1. rhombohedral Zr3NbC2N2 [R-3m]: vdW-DF N(E) within ~0.2 eV of EF 0.323 states/eV per atom
2. trigonal In2Ga4N5As [P3], neutral indium monovacancy (V_In) (4-fold site), 36-atom cell: DFT-r2SCAN calculated largest gap near EF 0.328 eV, calculated energy of the lowest unoccupied state relative to the highest occupied state 0.064 eV
3. FeCoZn, (110) film, about 10 Å thick, with Rh for the outermost Co: DFT-PBEsol average distance from each atom to its closest neighbor 2.404 angstrom, out-of-plane distance between the outermost atoms 8.675 angstrom, substituent–host nearest-neighbor distance in the film 2.437 angstrom
4. LaCo [P63/mmc]: DFT-PBEsol N(E) within ~0.4 eV of EF 0.828 states/eV per atom, spin polarization ratio near the Fermi energy -4.76 %, maximum site-projected spin moment 0.703 Bohr magnetons
5. Cs2KRhCl6 [Fm-3m]: DFT-HSE06 atomic volume 30.8 Å3/atom
6. Sc2Cr2CSi2 [C2/m]: DFT-r2SCAN a-axis length 10.29 angstrom, lattice constant b 3.494 angstrom, cell length c 6.698 angstrom
7. post-perovskite MgGeO3 [Cmcm], lead dopant on a germanium site (Pb_Ge), 1 in 6: DFT-HSE06 a-axis length 2.871 angstrom, lattice constant b 9.535 angstrom, cell length c 7.098 angstrom, average distance from the dopant site to its 6 nearest neighbors 2.121 angstrom, relative change in volume per atom 7.159 %
8. orthorhombic V2Ni3 [Cmcm]: MACE-MPA-0 (machine-learned potential) (remark: without LO-TO splitting) highest optical phonon frequency at Γ 220 1/cm
9. monoclinic In2GaAl3N6 [Pm], silicon dopant on a nitrogen site (Si_N) (site 2 of 6), 4.17% Si: DFT-PBEsol total magnetization of the cell 1 Bohr magnetons, maximum site-projected spin moment 0.198 Bohr magnetons
10. monoclinic InGa3Al2P6(100) surface [C2], 11.7 Å film: PBEsol+D3(BJ) calculated bandgap energy 1.15 eV
11. tetragonal MoPt3Cu2(110) surface [P4/mmm], 11.7 Å film: EAM (force field) specific surface energy 2.34 J m⁻²
12. Y6AsSe5 [C2/m]: BEEF-vdW N(E) within ~0.4 eV of EF 0.465 states/eV per atom
13. triclinic Co8Al3Si5 [P1]: DFT-HSE06 (remark: doubtful: it includes the strain energy of another functional's geometry) formation enthalpy -0.48 eV/atom
14. orthorhombic NbW2Ta [Immm]: PBEsol+DMFT maximum dynamically screened moment of a d shell in the paramagnetic state 0.065 Bohr magnetons, largest equal-time local magnetic moment of any d shell 1.706 Bohr magnetons, ratio of the quasiparticle effective mass to the band mass 1.023
15. NaBC [P63/mmc], (11-20) surface, 7.0 Å film: HISS (remark: doubtful: it includes the strain energy of another functional's geometry) specific surface energy 1.54 J m⁻²
16. orthorhombic CuSbTe [Pnma], iron dopant on a copper site (Fe_Cu), 1 in 8: BEEF-vdW substitution energy 0.81 eV
17. orthorhombic LaLuRh5B4 [Fmm2]: PET-OMAD-S (machine-learned potential) atomic volume 13.5 Å3/atom
18. C49 HfSi2 [Cmcm], Pb substituting for Si (next to 4 Hf and 4 Si), 12.5% Pb: TM (remark: doubtful: the k-mesh, or the interpolation on it, may be too coarse) N(E) within ~0.4 eV of EF 0.300 states/eV per atom
19. monoclinic Pb8Se3Te5 [P2/m], neutral tellurium monovacancy (V_Te) (site 1 of 3), 32-atom cell, from the pure elements: r2SCAN+rVV10 (remark: doubtful) formation energy E_f 2.51 eV
20. rhombohedral Ti2NAs [R3m]: DFT-r2SCAN N(E) within ~0.2 eV of EF 0.186 states/eV per atom, mean carrier speed at the Fermi energy 3.886 10⁵ m/s
21. rhombohedral Mn2Fe2Co(11-20) surface [R3m], 4.8 Å film: DFT-PBEsol (remark: doubtful) N(E) within ~0.2 eV of EF 1.318 states/eV per atom, spin polarization ratio near the Fermi energy -3.31 %, maximum site-projected spin moment 2.918 Bohr magnetons
22. triclinic Ga7CuTe9 [P1], far pair: DFT-PBEsol (remark: doubtful: the cells may differ in a second way, such as a distortion that only some of them made, so their differences needn't come from the stated change) pair interaction energy (negative = attractive) -1.562 eV
23. tetragonal AgIn3As2S2 [P-4m2], neutral indium monovacancy (V_In) (next to 4 As), 32-atom cell, from the pure elements: DFT-PBEsol (remark: doubtful) formation energy E_f 2.90 eV
24. HoPd2Si2 [I4/mmm]: DFT-PBEsol a-axis length 4.097 angstrom, cell length c 9.933 angstrom, calculated density 8.646 g/cc, average distance from each atom to its closest neighbor 2.528 angstrom, shortest interatomic distance 2.323 angstrom; vs observed: a = 4.16, c = 10.022 Å (diffraction)
25. Mn2FeCo [R3m], (11-20) surface, 4.9 Å film: HSEsol N(E) within ~0.2 eV of EF 0.329 states/eV per atom, spin polarization ratio near the Fermi energy -14.78 %, maximum site-projected spin moment 4.000 Bohr magnetons
26. orthorhombic Fe4Co [Fmmm]: HSEsol net magnetization 2.64 μB per atom
27. orthorhombic Ti3TaCo4Si4 [Pmm2]: PET-OMat-S (machine-learned potential) formation enthalpy -0.47 eV/atom
28. rhombohedral Y5Sc3Sb8 [R-3m], neutral scandium-on-yttrium antisite defect (Sc_Y) (site 1 of 3), 32-atom cell, from the pure elements: SCAN+rVV10 (remark: doubtful: it includes the strain energy of another functional's geometry) formation energy E_f 0.50 eV
29. Fe3Pt [I4/mmm], (100) surface, 9.1 Å film: DFT-r2SCAN WF 4.39 eV
30. tetragonal Ca5PdAg4(101) surface [P4/mmm], 7.1 Å film: r2SCAN+D3(BJ) calculated bandgap energy 0.00 eV
31. cubic NpB12 [Fm-3m]: DFT-HSE06 net magnetization 0.24 μB per atom
32. tetragonal MoPt3(100) surface [I4/mmm], 5.8 Å film: DFT-r2SCAN N(E) within ~0.2 eV of EF 1.094 states/eV per atom